Computed values

| compound | space group | case | theory | remark | result | measured |
|---|---|---|---|---|---|---|
| scandium(III) sulfide | R-3c | biaxially strained by +0.8% in the (11-20) plane | AM05 | - | calculated smallest direct gap 1.662 eV | unstrained Sc2S3 (Fddd): band gap = 2.53 eV (powder, diffuse reflection spectroscopy) |
| Si2CSn | Fmm2 | biaxially strained by +3% in the (010) plane | GGA-PBEsol | - | calculated band gap 0.0 eV | - |
| Au4Cr | I4/m | - | GGA-PBEsol | not the ground state | volume 16 Å³/atom | - |
| Ti4Ta4CrMo | P-1 | - | SOGGA11 | - | volume 17 Å³/atom | - |
| TiNbV4 | F-43m | - | PBEsol+DMFT | - | largest lasting moment of a d shell in the paramagnet 0.303 μB; largest instantaneous moment of a d shell 1.914 μB; mass enhancement of the quasiparticles 1.252 | - |
| BiSeO | I4/mmm | - | r²SCAN | - | lowest optical phonon at the zone centre (negative if imaginary) 48.97 cm⁻¹ | - |
| Pd7Au | Fm-3m | - | HISS+SOC | - | calculated band gap 0.0 eV | - |
| ordered CaAuP0.5Sb0.5 | P3m1 | at 1 GPa | r²SCAN | - | density of states within about 0.2 eV of the Fermi level 0.106 states/eV per atom | - |
| ZnTlAs3O6 | R3 | - | OFR2 | - | hole mass (harmonic mean over directions) 1.159 m_e | - |
| MgMn3SeSTe2 | Pm | lattice fixed to that of MgCd3SeSTe2 | DFT-LDA | - | calculated band gap 0.3 eV | - |
| Cs2Y2MgZnSe6 | Amm2 | - | MS-B86bl | doubtful: it includes the strain energy of another functional's geometry | formation energy -1.5 eV/atom | - |
| ordered RuAl0.75In2.25 | P1 | - | r²SCAN | - | lattice constant a 6.935 Å; lattice constant b 6.966 Å; lattice constant c 6.971 Å; density 7.498 g/cm³; mean distance to the nearest neighbour 2.607 Å; shortest distance from In to its first shell of neighbours 2.618 Å | - |